First-principles data

At the RPBE level, CsCl-type NiMn shows an atomic volume of 13 Å³ per atom. As measured, NiMn (Pm-3m) has a volume of 13.23 Å³/atom (diffraction).
According to DFT-PBE, trigonal TiO2 (titania) [P3221] has an atomic volume of 20 Å³ per atom. Measurements on TiO2 (P42/mnm) find a volume of 10.39 Å³/atom (300 K, diffraction).
According to GFN1-xTB (tight binding), orthorhombic ordered GaP0.25As0.75 [Pmm2] has an atomic volume of 24 Å³ per atom.
According to DFT-PBEsol, PtSi [Pmmn] has an atomic volume of 14 Å³ per atom. Experimentally, PtSi (Pnma) has a volume of 14.79 Å³/atom (diffraction).
At the DFT-PBEsol level, monoclinic Ge3Si2C [Cm] shows an atomic volume of 19 Å³ per atom.
According to vdW-DF-cx, monoclinic SnI4 (tin tetraiodide) [P2/c] has an atomic volume of 37 Å³ per atom. As measured, SnI4 (Pa-3) has a volume of 46.07 Å³/atom (diffraction).
According to DFT-PBEsol, monoclinic GeHf2N4 [P21/m] has an atomic volume of 15 Å³ per atom.
According to GFN1-xTB (tight binding), trigonal In2AlP2As [P3m1] (at 1.5 GPa) has an atomic volume of 24 Å³ per atom.
According to PET-OMat-S (machine-learned potential), Sn2Bi2Se5 [Cm] has an atomic volume of 31 Å³ per atom.
At the MACE-MPA-0 (machine-learned potential) level, hexagonal Ir6GeSi2 [P-62m] shows an atomic volume of 14 Å³ per atom.
According to DFT-PBE, monoclinic GeCO4 [C2] has an atomic volume of 12 Å³ per atom.
According to rev-vdW-DF2, orthorhombic lead bismuth tantalum oxide (Pb2BiTaO6) [Pmm2] has an atomic volume of 17 Å³ per atom.
According to PET-OMat-S (machine-learned potential), orthorhombic PtAgCu intermetallic [Imm2] (at 3 GPa) has an atomic volume of 15 Å³ per atom.
At the SevenNet-0 (machine-learned potential) level, 4H-carborundum [P63mc] (+1.5% equibiaxial strain in (0001)) shows an atomic volume of 11 Å³ per atom. As measured, unstrained SiC (R3m) has a volume of 10.34 Å³/atom (diffraction).
According to DFT (LDA), orthorhombic cesium yttrium mercury selenide (CsYHgSe3) [Cmcm] (-1% equibiaxial strain in (001)) has an atomic volume of 29 Å³ per atom. Measurements on unstrained CsYHgSe3 (Cmcm) find a volume of 30.65 Å³/atom (153 K, diffraction).
At the DFT-PBEsol level, orthorhombic ordered Ge0.5Si0.5O2 [Cmmm] (uniaxially strained by -1.2% along [100]) shows an atomic volume of 9 Å³ per atom.